Simulation summary

| crystal | symmetry | system | method | remark | result | observed |
|---|---|---|---|---|---|---|
| 6R-CaSi2 | R-3m | - | PBEsol | - | density of states at the Fermi level 0.184 states/eV per atom | - |
| Mn2AsBr | P3m1 | at 2 GPa | rVV10 | - | density of states at the Fermi level 0.519 states/eV per atom; mean Fermi velocity 1.632 10⁵ m/s; largest spin moment on one atom 3.322 μB | - |
| intermetallic Fe4Ni | C2/m | +3% biaxial strain in the (100) plane, other dimensions held | PBE | - | density of states at the Fermi level 0.892 states/eV per atom; spin polarisation near the Fermi level -62.64 %; largest spin moment on one atom 2.660 μB; energy relative to the unstrained cell 20.39 meV/atom; mean in-plane stress, positive in tension 8.839 GPa | - |
| intermetallic Ta2MoLi | Fm-3m | - | WC | - | density of states at the Fermi level 0.832 states/eV per atom | - |
| Al2PSb | R-3m | - | revPBE+D3(BJ) | - | density of states at the Fermi level 0.348 states/eV per atom | - |
| rock-salt AgF | Fm-3m | - | r²SCAN | - | density of states at the Fermi level 0.080 states/eV per atom | - |
| PtPdGeSi | Pm | -3% biaxial strain in the (100) plane | PBE | - | density of states at the Fermi level 0.250 states/eV per atom; energy relative to the unstrained cell 18.86 meV/atom; mean in-plane stress, positive in tension -6.575 GPa | - |
| WReS2Se2 | P-6m2 | +2% uniaxial strain along [1-100] | r2SCAN+rVV10 | - | density of states at the Fermi level 0.486 states/eV per atom | - |
| TaSiC2 | P63mc | at 9 GPa | r²SCAN | - | density of states at the Fermi level 0.326 states/eV per atom | - |
| iron cobalt zinc silicide (FeCoZnSi) | F-43m | - | PBE | - | density of states at the Fermi level 1.210 states/eV per atom; mean Fermi velocity 2.053 10⁵ m/s; spin polarisation near the Fermi level -71.13 %; largest spin moment on one atom 2.445 μB | - |
| Heusler InNi2Mg | Fm-3m | +0.75% biaxial strain in the (001) plane | AM05 | - | density of states at the Fermi level 0.572 states/eV per atom; mean Fermi velocity 6.063 10⁵ m/s; energy relative to the unstrained cell 0.356 meV/atom; mean in-plane stress, positive in tension 0.606 GPa | - |
| Co3Ti3SiGe2 | P-62m | - | PBE | - | density of states at the Fermi level 0.889 states/eV per atom; spin polarisation near the Fermi level 5.49 %; largest spin moment on one atom 0.219 μB | - |
| BiPb2PO6 | P4/mmm | on the lattice of Pb2BiVO6 | PBE | - | density of states at the Fermi level 0.167 states/eV per atom | - |
| face-centered cubic Ti | - | - | rSCAN | - | density of states at the Fermi level 1.552 states/eV per atom; mean Fermi velocity 3.608 10⁵ m/s | - |
| molybdenum nitride (MoN) | P6_3/mmc | +2% biaxial strain in the (0001) plane, other dimensions held | revPBE | - | density of states at the Fermi level 0.429 states/eV per atom; energy relative to the unstrained cell 19.16 meV/atom; mean in-plane stress, positive in tension 13.94 GPa | - |
| Sr2ZrVO6 | P4/mmm | +4.5% biaxial strain in the (001) plane, other dimensions held | PBE | - | density of states at the Fermi level 0.293 states/eV per atom; spin polarisation near the Fermi level 100 %; largest spin moment on one atom 0.825 μB; energy relative to the unstrained cell 56.72 meV/atom; mean in-plane stress, positive in tension 13.75 GPa | - |
| tantalum molybdenum carbide (TaMoC2) | R-3m | - | AM05 | - | density of states at the Fermi level 0.429 states/eV per atom; mean Fermi velocity 6.214 10⁵ m/s | - |
| barium niobium zirconium oxide (Ba2NbZrO6) | P4/mmm | -4.5% biaxial strain in the (100) plane | PBEsol | - | density of states at the Fermi level 0.179 states/eV per atom; mean in-plane stress, positive in tension -21.52 GPa | - |
| fcc Al | - | - | PBE+rVV10L | - | density of states at the Fermi level 0.422 states/eV per atom | - |
| iron boride (FeB) | Cmcm | - | PBEsol | - | density of states at the Fermi level 0.794 states/eV per atom; mean Fermi velocity 2.848 10⁵ m/s; spin polarisation near the Fermi level -42.05 %; largest spin moment on one atom 1.381 μB | FeB (Pnma): ordered moment 1.1 μB (for Fe, 4 K, magnetisation) |
| gallium selenide (Ga2Se3) | R-3c | at 1 GPa | PBEsol | - | density of states at the Fermi level 0.015 states/eV per atom | - |
| YCd4PO4 | P4/mmm | - | PBE | - | density of states at the Fermi level 0.018 states/eV per atom; shear modulus (Hill average) 35.27 GPa; Young's modulus (Hill average) 93.22 GPa; elastic constant C11 149.1 GPa; elastic constant C12 86.62 GPa; elastic constant C13 46.73 GPa | - |
| B1 InN | - | +1.5% shear strain between [110] and [001] | PBEsol | - | density of states at the Fermi level 0.005 states/eV per atom; energy relative to the unstrained cell 1.094 meV/atom; shear stress 1.871 GPa | - |
| Ta5Nb | P2/m | +2.4% uniaxial strain along [001] | revPBE | - | density of states at the Fermi level 1.245 states/eV per atom | - |
| indium scandium titanium oxide (In2ScTiO6) | I4/m | on the lattice of La2ScTiO6 | r²SCAN | doubtful: a missing or small moment may come from starting with too little spin, or none | density of states at the Fermi level 0.254 states/eV per atom | - |
| WNbS2Se2 | P-6m2 | on the lattice of ReWS2Se2 | PBE+D3(BJ) | - | density of states at the Fermi level 0.913 states/eV per atom | - |
| Si2CGe | R3m | - | PW91 | - | density of states at the Fermi level 0.214 states/eV per atom; mean Fermi velocity 6.794 10⁵ m/s | - |
| titanium niobium germanide (TiNbGe2) | Amm2 | +0.75% biaxial strain in the (100) plane | PBEsol | - | density of states at the Fermi level 0.503 states/eV per atom; mean Fermi velocity 5.215 10⁵ m/s; energy relative to the unstrained cell 1.268 meV/atom; mean in-plane stress, positive in tension 1.587 GPa | - |
| tantalum niobium selenide (TaNbSe8) | P422 | - | LAK | - | density of states at the Fermi level 0.238 states/eV per atom | - |
| Co | Fm-3m | - | r²SCAN | - | density of states at the Fermi level 0.628 states/eV per atom; mean Fermi velocity 5.688 10⁵ m/s; spin polarisation near the Fermi level -61.16 %; largest spin moment on one atom 1.961 μB | Co (cubic close-packed (fcc), nanocrystalline, Fm-3m): ordered moment 1.8 μB (film, 21.6 nm, for Co, 300 K, SQUID magnetometry) |
| intermetallic PdPbBi | I4mm | +0.5% biaxial strain in the (001) plane | PBE+D3(BJ) | - | density of states at the Fermi level 0.419 states/eV per atom; mean Fermi velocity 8.690 10⁵ m/s; energy relative to the unstrained cell 0.408 meV/atom; mean in-plane stress, positive in tension 0.545 GPa | - |
| CdGeS2 | I4/mcm | +3.6% biaxial strain in the (001) plane, other dimensions held | PBE | - | density of states at the Fermi level 0.368 states/eV per atom | - |